1. FePt (R-3m), spins alternating (10-11) planes: DFT (PBEsol) V/N 13.4 Å3/atom [experimental value: FePt (P4/mmm): volume 13.70 Å³/atom (diffraction)]
2. PtCu3Al4 (P4/mmm), biaxially strained by +1.5% in the (001) plane: PET-MAD-S 1.6 (machine-learned potential) V/N 13.6 Å3/atom
3. ordered Mg0.5Zn0.5O (P4/mmm): HSE06@PBE calculated direct band gap 4.557 eV [experimental value: Mg0.5Zn0.5O (alloy, P63mc): band gap 4.5 eV (film)]
4. CoCu (P63/mmc): r2SCAN meta-GGA E_form 0.11 eV/atom
5. InN (F-43m), +2% biaxial strain in the (111) plane: PET-MAD-S 1.6 (machine-learned potential) (remark: without LO-TO splitting) ω_max(Γ) 447 cm^-1 [experimental value: InN (F-43m): highest zone-centre phonon 457 cm⁻¹ (film, Raman scattering)]
6. RuNiAl2 (P4/mmm): MACE-MPA-0 (machine-learned potential) compression modulus 176 GPa
7. Sc2SeTe2, sheet, uniaxial strain εyy = +2%, y in-plane and ⊥ shortest lattice vector: DFT (PBE) orientationally averaged effective hole mass (harmonic average) 0.193 m_e, strain energy 2.079 meV per atom, in-plane uniaxial stress (+ tensile, − compressive) 1.327 N/m
8. Hf4ZrSe10 (P-3m1), +2.4% biaxial strain in the (0001) plane, other dimensions held: MACE-MPA-0+D3(BJ) (machine-learned potential) strain energy 10.34 meV per atom, average in-plane normal stress (+ tensile, − compressive) 2.743 GPa